DFT (r2SCAN) gives Co2Al3 [I4/mmm, no. 139] a cell volume per atom of 12.2 Å3/atom. DFT (r2SCAN) predicts that BaCaMg4Bi4 [P-3m1, no. 164] has a cell volume per atom of 32.2 Å3/atom. DFT (r2SCAN) gives KCu3Sn2O6 [C2/m, no. 12] a cell volume per atom of 14.2 Å3/atom. DFT (r2SCAN) gives TiSn3O8 [Pmm2, no. 25] (spin polarisation off) a cell volume per atom of 11.7 Å3/atom. DFT (r2SCAN) predicts that FeNi [I4_1/amd, no. 141] has a cell volume per atom of 11.2 Å3/atom. In the lab, FeNi (P4/mmm) shows a volume of 11.49 Å³/atom (diffraction). DFT (r2SCAN) gives AuSbS2 [P3_121, no. 152] a cell volume per atom of 24.1 Å3/atom. DFT (PBEsol) predicts that Pt3AuInBi2Te [P3m1, no. 156] has a cell volume per atom of 22.2 Å3/atom. DFT (r2SCAN) predicts that Li2HfPt2Au [P4/mmm, no. 123] has a cell volume per atom of 15.6 Å3/atom. DFT (r2SCAN) gives TlYSiO4 [Pnma, no. 62] a cell volume per atom of 14.7 Å3/atom. DFT (r2SCAN) predicts that RbSnBi [C2221] has a cell volume per atom of 39.8 Å3/atom. DFT (r2SCAN) gives Cu2SCl [R3m] a cell volume per atom of 18.5 Å3/atom. DFT (r2SCAN) gives Cs3CuGeTe4 [P212121] a cell volume per atom of 41.4 Å3/atom.